DFT results

Task: estimate the DFT (r2SCAN) result for AuV5 (Cmmm).
Answer: density 9.041 g/cm³, mean distance to the nearest neighbour 2.497 Å, lattice constant a 4.411 Å, lattice constant b 12.26 Å, lattice constant c 3.067 Å and mean distance from the Au site to its 8 nearest neighbours 2.693 Å

Task: estimate the DFT (r2SCAN) result for Sc2La3P4As (Immm).
Answer: density 4.723 g/cm³, mean distance to the nearest neighbour 2.845 Å, lattice constant a 4.108 Å, lattice constant b 5.882 Å, lattice constant c 20.53 Å and mean distance from La to its 6 nearest neighbours 2.959 Å

Q: What does DFT (r2SCAN) give for IrTi2 (I4/mcm)?
A: The density is 9.409 g/cm³, the mean distance to the nearest neighbour is 2.630 Å, the lattice constant a is 6.066 Å, the lattice constant c is 5.525 Å and the mean distance from the Ti site to its 15 nearest neighbours is 3.082 Å.

Q: What does DFT (r2SCAN) give for In5Al2As5P2 (R3m)?
A: The density is 4.850 g/cm³, the mean distance to the nearest neighbour is 2.533 Å, the lattice constant a is 4.187 Å, the lattice constant c is 72.00 Å and the mean distance from the P site to its 4 nearest neighbours is 2.540 Å.

Q: What does DFT (PBEsol) give for InAgGeTe3S (P1)?
A: The density is 5.538 g/cm³, the mean distance to the nearest neighbour is 2.479 Å, the lattice constant a is 6.129 Å, the lattice constant b is 6.216 Å, the lattice constant c is 6.991 Å and the mean distance from S to its 3 nearest neighbours is 2.423 Å.

Q: What does DFT (r2SCAN) give for WMoV3 (Cmcm)?
A: The density is 10.15 g/cm³, the mean distance to the nearest neighbour is 2.628 Å, the lattice constant a is 4.335 Å, the lattice constant b is 15.13 Å, the lattice constant c is 4.314 Å and the mean distance from W to its 8 nearest neighbours is 2.640 Å.

Q: What does DFT (r2SCAN) give for AgSiSb (R3m)?
A: The density is 5.009 g/cm³, the mean distance to the nearest neighbour is 2.469 Å, the lattice constant a is 3.952 Å, the lattice constant c is 18.95 Å and the mean distance from the Sb site to its 4 nearest neighbours is 2.613 Å.

Task: estimate the DFT (r2SCAN) result for In5Ga3As8 (R3m).
Answer: density 5.447 g/cm³, mean distance to the nearest neighbour 2.541 Å, lattice constant a 4.204 Å, lattice constant c 82.62 Å and mean distance from the As site to its 4 nearest neighbours 2.578 Å

Q: What does DFT (PBEsol) give for Pd2Pt2Co (I4mm)?
A: The density is 15.69 g/cm³, the mean distance to the nearest neighbour is 2.635 Å, the lattice constant a is 2.705 Å, the lattice constant c is 19.16 Å and the mean distance from the Pd site to its 12 nearest neighbours is 2.728 Å.

Task: estimate the DFT (r2SCAN) result for InNi2CuSb (P3m1).
Answer: density 8.787 g/cm³, mean distance to the nearest neighbour 2.529 Å, lattice constant a 4.168 Å, lattice constant c 5.244 Å and mean distance from the Cu site to its 11 nearest neighbours 2.753 Å

Task: estimate the rVV10 result for PbGeCl2I2 (P-1).
Answer: density 4.903 g/cm³, mean distance to the nearest neighbour 2.758 Å, lattice constant a 6.414 Å, lattice constant b 8.727 Å, lattice constant c 8.798 Å and mean distance from the Ge site to its 5 nearest neighbours 2.839 Å

Task: estimate the DFT (r2SCAN) result for HfPt3B (Pm-3m).
Answer: density 16.86 g/cm³, mean distance to the nearest neighbour 2.296 Å, lattice constant a 4.241 Å and mean distance from the Pt site to its 2 nearest neighbours 2.121 Å

Task: estimate the DFT (r2SCAN) result for Sr4TiSnO8 (C2/m).
Answer: density 5.390 g/cm³, mean distance to the nearest neighbour 2.114 Å, lattice constant a 12.61 Å, lattice constant b 5.612 Å, lattice constant c 5.617 Å and β of the conventional cell 90.00 °

Task: estimate the DFT (r2SCAN) result for AgSrF4 (I4/mcm).
Answer: density 4.872 g/cm³, mean distance to the nearest neighbour 2.164 Å, lattice constant a 5.775 Å, lattice constant c 11.10 Å and mean distance from the Sr site to its 8 nearest neighbours 2.492 Å
When it is measured, a = 5.73 Å (powder, Guinier X-ray diffraction).

Q: What does DFT (r2SCAN) give for Ag5CuHf6 (Cmm2)?
A: The density is 12.25 g/cm³, the mean distance to the nearest neighbour is 2.825 Å, the lattice constant a is 4.809 Å, the lattice constant b is 14.42 Å, the lattice constant c is 6.545 Å and the mean distance from Cu to its 9 nearest neighbours is 2.849 Å.

Task: estimate the DFT (r2SCAN) result for HfSi2GeO8 (Cmmm).
Answer: density 6.449 g/cm³, mean distance to the nearest neighbour 1.823 Å, lattice constant a 6.151 Å, lattice constant b 6.337 Å, lattice constant c 5.751 Å and mean distance from the Si site to its 6 nearest neighbours 1.819 Å

Task: estimate the DFT (r2SCAN) result for TaHf3O (Pm-3m) (+3% [110] uniaxial strain).
Answer: density 13.75 g/cm³, mean distance to the nearest neighbour 2.401 Å, shortest distance from Hf to its first shell of neighbours 2.183 Å, longest distance from Hf to its first shell of neighbours 2.251 Å and mean transverse strain -0.797 %

Q: What does DFT (r2SCAN) give for Ba2GaVO6 (Fm-3m)?
A: The density is 6.626 g/cm³, the mean distance to the nearest neighbour is 2.099 Å, the lattice constant a is 7.897 Å and the mean distance from the V site to its 6 nearest neighbours is 1.910 Å.

Q: What does DFT (r2SCAN) give for Cu3Ag2Ge (R-3m)?
A: The density is 9.404 g/cm³, the mean distance to the nearest neighbour is 2.568 Å, the lattice constant a is 5.006 Å, the lattice constant c is 11.69 Å and the mean distance from the Ag site to its 16 nearest neighbours is 2.922 Å.

Task: estimate the DFT (r2SCAN) result for Cu2HfSi2 (I4/mmm).
Answer: density 8.569 g/cm³, mean distance to the nearest neighbour 2.409 Å, lattice constant a 3.709 Å, lattice constant c 10.19 Å and mean distance from the Cu site to its 4 nearest neighbours 2.334 Å

Task: estimate the DFT (r2SCAN) result for Al5PAs2Sb2 (Imm2).
Answer: density 3.745 g/cm³, mean distance to the nearest neighbour 2.471 Å, lattice constant a 4.123 Å, lattice constant b 20.60 Å, lattice constant c 5.840 Å and mean distance from the Al site to its 4 nearest neighbours 2.529 Å

Q: What does DFT (r2SCAN) give for Pd3NiRu4P4 (P-43m)?
A: The density is 8.994 g/cm³, the mean distance to the nearest neighbour is 2.366 Å, the lattice constant a is 5.510 Å, the mean distance from Pd to its 4 nearest neighbours is 2.407 Å and the mean distance from Ni to its 4 nearest neighbours is 2.324 Å.

Q: What does DFT (r2SCAN) give for WHfN2 (P-6m2)?
A: The density is 12.91 g/cm³, the mean distance to the nearest neighbour is 2.096 Å, the lattice constant a is 3.631 Å, the lattice constant c is 4.398 Å and the mean distance from the Hf site to its 5 nearest neighbours is 2.137 Å.

Q: What does DFT (PBEsol) give for InLa5 (P4/mmm)?
A: The density is 6.897 g/cm³, the mean distance to the nearest neighbour is 3.498 Å, the lattice constant a is 3.667 Å, the lattice constant c is 14.49 Å and the mean distance from the La site to its 12 nearest neighbours is 3.610 Å.